First-principles data

AuCdSn (F-43m) was studied in phonons alone in PBEsol, at 300 K, with spin-orbit coupling, where its phonon-limited resistivity at 300 K, with spin-orbit coupling equals 8.54 μΩ cm and its mean free path of electrons at 300 K, with spin-orbit coupling equals 16.1 nm. Within r²SCAN+rVV10, averaged at 300 K, 2H-cadmium iodide (P-3m1) is found to have a mean hole mass of 0.91 mₑ. Within DFT (r2SCAN), Li2B2Se5 (Cmcm) (temperature: 300) is found to have a lattice thermal conductivity in its best direction at 300 K by the Boltzmann equation in r2SCAN of 1.45 W/(m K), a lattice thermal conductivity in its worst direction at 300 K by the Boltzmann equation in r2SCAN of 1.04 W/(m K), a ratio of the best direction's lattice thermal conductivity to the worst's at 300 K by the Boltzmann equation in r2SCAN of 1.40, a mean lattice thermal conductivity with one isotope of each element at 300 K by the Boltzmann equation in r2SCAN of 1.28 W/(m K), a mean width of the phonons, as a share of their frequency, at 300 K by the Boltzmann equation in r2SCAN of 3.7 % and a share of the lattice thermal conductivity that is tunnelling between modes at 300 K by the Boltzmann equation in r2SCAN of 10 %. LuGa5 (Cmmm) was studied in DFT (r2SCAN), where its formation energy equals -0.22 eV/atom. mercury(I) oxide (C2/c) (temperature: 600, doping: 20) was studied in DFT (r2SCAN), where its two-signed Seebeck coefficient at 600 K equals 0 μV/K. tantalum dioxyfluoride (Pmma) was studied in hybrid DFT (HSE06), where its calculated least direct gap equals 4.40 eV, its calculated band gap with spin-orbit coupling equals 4.23 eV and its density equals 6.45 g/cm³. Measurements on TaO2F (perovskite-type with empty A site, Pm-3m) find a band gap of 4.1 eV (powder, diffuse reflectance). Within the Bethe-Salpeter equation (on r²SCAN's bands, from G0W0's gap), Rb2SiAs2F12 (R-3) (gap: G0W0) is found to have a calculated photon energy of the first bright exciton (counted from G0W0's gap) of 7.90 eV. Within DFT-PBEsol, CaNiGa2 (Cmcm) is found to have a density of 5.66 g/cm³ and a states at Fermi level of 0.47 per eV per atom. Within r²SCAN+rVV10, CsLuCdTe3 (Cmcm) is found to have a density-of-states mass of the electrons of 0.79 mₑ, an electron mass in the lightest direction of 0.19 mₑ, an electron mass in the heaviest direction of 4.01 mₑ, an electrons' distance to the next band at their edge of 0.45 eV, a density-of-states mass of the holes of 0.72 mₑ and a hole mass in the lightest direction of 0.21 mₑ. Within anisotropic Eliashberg theory in PBEsol, LiCuBe2 (Fm-3m) is found to have a superconducting temperature by anisotropic Eliashberg theory of 1.5 K. Cs2PdAs2 (Cmcm) was studied in r²SCAN+rVV10, where its volume equals 31.5 Å³/atom. Within DFT (r2SCAN), HfRuSn (P-62m) is found to have a volume of 18.4 Å³/atom. NaLi2Br3 (Cc) was studied in DFT (r2SCAN), where its formation energy equals -1.73 eV/atom. Y2WOs3Al8 (Cmcm) was studied in a learned potential, quasi-harmonic to first order, on a structure that the potential relaxed and DFT didn't, where its thermal expansion along c at 300 K by a learned potential equals 4.7 10⁻⁶/K. Rb4Hf3Se14 (C2/c) was studied in r²SCAN+rVV10, where its density equals 5.17 g/cm³ and its cohesive energy equals 4.07 eV/atom. Within r²SCAN+rVV10, InAlSiO4 (Pnma) is found to have a formation energy of -2.68 eV/atom.